Pb2TiNbO6 (P4/mmm); MACE-MPA-0 (machine-learned potential) (remark: without LO-TO splitting); maximum zone-center phonon frequency (no LO-TO splitting) 455 cm^-1
monoclinic tantalum diarsenide (No. 12), +1.6% biaxial strain in the (010) plane, other dimensions held; PET-OMAD-S+D3(BJ) (machine-learned potential) (remark: without LO-TO splitting); maximum zone-center phonon frequency (no LO-TO splitting) 262 cm^-1 [lab value: unstrained TaAs2 (monoclinic, C2/m): highest zone-centre phonon 286.3 cm⁻¹ (single crystal, 10 K, polarized Raman scattering)]
tetragonal barium calcium tungsten oxide (No. 87); DFT (PBE) (remark: without LO-TO splitting); maximum zone-center phonon frequency (no LO-TO splitting) 788 cm^-1 [lab value: highest zone-centre phonon 834 cm⁻¹ (powder, Raman)]
delafossite copper indium oxide (No. 166), +0.75% biaxial strain in the (0001) plane; r2SCAN meta-GGA (remark: without LO-TO splitting); maximum zone-center phonon frequency (no LO-TO splitting) 669 cm^-1 [lab value: unstrained CuInO2 (3-layer polytype, R-3m): highest zone-centre phonon 678 cm⁻¹ (powder, Raman)]